Calculated properties

Crystal  Space group  Case  Theory  Remark  Result  experiment
orthorhombic Ru5NiGe3Si3  Imm2, orthorhombic  -  WC  doubtful: it includes the strain energy of another functional's geometry  formation energy from the elements -0.37 eV/atom  -
IrCoSi2  P21  +1% biaxial strain in the (001) plane, other dimensions held  MACE-MPA-0 (machine-learned potential)  -  energy relative to the unstrained structure 4.251 meV/atom; mean biaxial stress (tension positive) 5.421 GPa  -
tetragonal Hf-Fe-Ga compound Hf6Fe7Ga16  I4/mmm, tetragonal  -  PBE  -  volume per atom 15.3 A^3/atom  -
cubic lead zirconium ruthenium oxide Pb2ZrRuO6  Fm-3m, cubic  -  PBEsol  -  formation energy from the elements -1.77 eV/atom  -
rhombohedral sodium yttrium fluoride NaYF4  R-3m, rhombohedral  -  PET-MAD-S 1.6 (machine-learned potential)  without LO-TO splitting  ω_max(Γ) 456 cm^-1  -
YNi5  P6/mmm  -  PBE  -  near-Fermi-level density of states (DOS, window half-width ≈ 0.2 eV) 0.980 states/eV per atom; degree of spin polarisation around EF -24.49 %; maximum spin magnetic moment on a single atom 0.371 Bohr magnetons  -
hexagonal titanium molybdenum sulfide TiMo3S8  P-6m2, hexagonal  -  rev-vdW-DF2  -  near-Fermi-level density of states (DOS, window half-width ≈ 0.4 eV) 0.138 states/eV per atom  -
orthorhombic potassium zinc antimonide K4ZnSb2  C222_1, orthorhombic  -  r2SCAN  -  calculated density 2.814 g/cm^3; ⟨dNN⟩ 3.105 Å; lattice constant a 6.189 Å; b lattice parameter 10.38 Å; unit-cell edge length c 17.09 Å; first-shell ⟨d⟩ at the Sb site 2.474 Å  -
triclinic CuH4VO4  P-1, triclinic  -  rVV10  doubtful: the gap is so narrow that the bands may be inverted  hole conductivity effective mass (directional harmonic mean) 2.083 m₀  -
monoclinic HfSnS2Se2  Pm, monoclinic  +2.4% biaxial strain in the (100) plane  PBE+D3(BJ)  -  maximum distance from S to its first-shell neighbors 2.794 Å; out-of-plane strain normal to (100) -3.195 %  -
trigonal Ag-Al compound Ag2Al3  P-3m1, trigonal  -1.5% uniaxial strain along [0001]  PET-OMat-S (machine-learned potential)  -  volume per atom 18.2 A^3/atom  -
3R-MoTe2  R3m  at 1 GPa  LDA  doubtful: it includes the strain energy of another functional's geometry  enthalpy relative to the trigonal prismatic 2H phase 5.93 meV/atom  -
orthorhombic cadmium mercury zinc sulfide CdHg2ZnS4  Amm2, orthorhombic  +4.5% biaxial strain in the (100) plane, other dimensions held  PBEsol  -  energy relative to the unstrained structure 38.51 meV/atom; mean biaxial stress (tension positive) 5.396 GPa  -
tetragonal lanthanum nickel titanium oxide La2NiTiO6  P4/mmm, tetragonal  -  SevenNet-l3i5 (machine-learned potential)  without LO-TO splitting  ω_max(Γ) 657 cm^-1  -
tetragonal yttrium scandium gallium nitride YScGaN3  I4mm, tetragonal  -  PBEsol0  -  calculated smallest valence-to-conduction band gap at the same k-point 2.068 eV  -
monoclinic scandium aluminum gallium nitride Sc4AlGaN6  C2/m, monoclinic  -  r2SCAN  -  hole conductivity effective mass (directional harmonic mean) 0.550 m₀  -
trigonal strontium calcium fluoride SrCa2F6  P-3m1, trigonal  -  PBEsol  -  bulk modulus 81 GPa  -
orthorhombic perovskite BaTiO3  -  -  PBEsol  -  electron effective mass m* 0.70 m₀  BaTiO3 (P4mm): electron mass = 6.5 m_e
orthorhombic lutetium yttrium aluminum oxide LuYAl2O6  Imm2, orthorhombic  -  B3LYP+D3(BJ)-ATM  -  calculated smallest valence-to-conduction band gap at the same k-point 6.575 eV  -
tetragonal hafnium zirconium oxide Hf3ZrO8  P-4m2, tetragonal  -1.2% biaxial strain in the (001) plane  PET-OMAD-S (machine-learned potential)  -  volume per atom 10.7 A^3/atom  -
AlB3Sb4  C2/m  -  LAK  doubtful: it includes the strain energy of another functional's geometry  formation energy from the elements 0.43 eV/atom  -
rhombohedral Pt-Ni-Cu compound PtNiCu3  R3m, rhombohedral  -  LDA  -  near-Fermi-level density of states (DOS, window half-width ≈ 0.2 eV) 0.766 states/eV per atom; degree of spin polarisation around EF -36.51 %; maximum spin magnetic moment on a single atom 0.354 Bohr magnetons  -
alpha-quartz GeO2  P3221  -  rigid-ion Morse (force field)  -  Hill-averaged shear modulus GH 21.42 GPa; Young's modulus (Voigt–Reuss–Hill average) 37.32 GPa; elastic constant C11 49.61 GPa; elastic constant C12 -11.03 GPa; elastic constant C13 -6.17 GPa; elastic constant C33 36.95 GPa  C11 = 64 GPa (single crystal, Brillouin scattering), C12 = 25.1 GPa (single crystal, Brillouin scattering), C13 = 32 GPa (single crystal, Brillouin scattering), C33 = 118.8 GPa (single crystal, Brillouin scattering); GeO2 (amorphous, glass): Young's modulus = 43.3 GPa; GeO2 (rutile, P42/mnm): shear modulus = 150.9 GPa (293 K, Hill average of single-crystal elastic constants, ultrasonic pulse)
Mg2ZrGeO6  R3  -  rigid-ion Morse (force field)  -  bulk modulus 163 GPa  -